Calculated properties

compound & space group & method & result & measured \\
\hline
EuLiScTe$_{3}$ & Cmcm & r2SCAN+rVV10 & computed lowest direct bandgap 0.09 eV & - \\
baddeleyite-type NNbO & - & r2SCANh & computed lowest direct bandgap 2.82 eV; ρ 6.40 g/cm3; decomposition energy ΔE$_{d}$ (compound minus competing phases) -69 meV atom⁻¹ & NNbO (P21/c): band gap 2.1 eV (film) \\
cubic Ca$_{3}$Cl$_{3}$P & - & HSE06 & computed lowest direct bandgap 2.78 eV & - \\
B$_{2}$MnO$_{6}$Sn & R$\bar{3}$ & r2SCAN+U & computed lowest direct bandgap 3.12 eV & - \\
Be$_{2}$PdS$_{3}$ & P$\bar{4}$m2 & HSE06 & computed lowest direct bandgap 2.05 eV & - \\
BaIn$_{2}$S$_{6}$Si & Cc & HSE06 & computed lowest direct bandgap 3.41 eV & - \\
CsGaI$_{4}$ & I$\bar{4}$ & HSE06 & computed lowest direct bandgap 3.95 eV & - \\
LuMgV$_{2}$O$_{6}$ & P1 & r2SCAN+U & computed lowest direct bandgap 0.66 eV & - \\